r2SCAN gives WGe [P4/nmm] a D(E) averaged from about 0.2 eV below to about 0.2 eV above E_F of 0.188 states/eV per atom and a mean Fermi velocity ⟨v_F⟩ of 4.569 10⁵ m/s.
rVV10 predicts that Mo1 S4 Zr1 [R3m] has a K_0 of 50 GPa.
r²SCAN+D3(BJ) gives F2 Zr1 [R3m] a maximum zone-centre phonon frequency ω_max of the modelled cell of 466.7 cm^-1.
PBEsol+DMFT gives PdFe8 [I4/mmm] a calculated E_gap of 0.0 eV.
r2SCAN predicts that Ca2 Ge1 O6 Si1 [Fm-3m] has an atomic volume of 10 Å³ per atom.
r2SCAN predicts that Ag1 Cl4 Cs2 I2 Li3 [P1] has a total (electronic + ionic) dielectric constant of 6.
r2SCAN predicts that Al1 Ga1 O8 P2 [C2] has an average high-frequency dielectric constant of 2.300 and a mean long-wavelength refractive index of 1.517.
HSE06 predicts that Cd1 F6 La1 Rb1 [P312] has a calculated E_gap of 7.1 eV.
HSE06 gives Cu2CdTiS4 [I-42m] (-1% uniaxial strain along [100]) a calculated E_gap of 1.7 eV.
PBEsol predicts that wurtzite AlN has a softest optical mode frequency at q = 0 (negative if unstable) of 235.4 cm^-1, a Tr(κ_L)/3 at 300 K of 315.1 W m⁻¹ K⁻¹, a lattice thermal conductivity κ_⊥ (normal to c) at 300 K of 326.6 W m⁻¹ K⁻¹, a c-axis phonon thermal conductivity κ_ph at T = 300 K of 292.1 W m⁻¹ K⁻¹ and an average lattice thermal conductivity of the isotopically pure crystal at 300 K of 315.5 W m⁻¹ K⁻¹. Experimentally, it has a thermal conductivity of 180 W/(m K) (ceramic, sintered), a thermal conductivity of 285 W/(m K) (295 K) and a thermal conductivity of 2.85 W/(cm K) (wurtzite, 300 K, highest measured value).
PBEsol gives L12 PtNi3 (+1.5% biaxial strain parallel to (001), zero out-of-plane strain) (remark: without LO-TO splitting) a top zone-centre optical mode of 248 cm^-1.
PBEsol predicts that Ca3N2 [P63/mmc] (remark: without LO-TO splitting) has a top zone-centre optical mode of 504 cm^-1.